DFT results

crystal; space group; system; method; remark; result; measured
VIrPb; F-43m, cubic; -; MN12-SX; -; theoretical band gap 1.30 eV; -
LaSCl; Pnma, orthorhombic; -; optB88-vdW; -; formation energy -2.75 eV/atom; -
ordered Sn0.5Si0.5O2; Cmmm, orthorhombic; -; GW (G0W0@HSE06); -; theoretical band gap 5.12 eV; -
NiPtPd8Bi2; C2/m; at 3 GPa; r2SCAN+SOC; -; density of states within about 0.4 eV of the Fermi level 0.809 states/eV per atom; -
Ag2CdSiS4; Pmn21; +3.6% shear strain between [010] and [100]; DFT-PBEsol; -; theoretical smallest direct gap 1.020 eV; unstrained Ag2CdSiS4 (Pmn21): band gap = 2.56 eV (powder, diffuse reflectance)
ordered W0.25Mo0.75S2; P-6m2, hexagonal; +3.38% shear strain between [1-100] and [0001]; r2SCAN+D3(BJ); -; lowest optical phonon at the zone centre (negative if imaginary) 14.01 cm⁻¹; -
CdRuPdIn; F-43m, cubic; on the lattice of MgRuPdIn; DFT-PBEsol; without LO-TO splitting; highest zone-center phonon frequency 204 cm-1; -
SnAuAgIn; P42/mmc, tetragonal; -; SevenNet-0 (machine-learned potential); doubtful: it relaxed to a cell whose proportions differ from the given one's by over 8%; volume 21.8 Å³/atom; -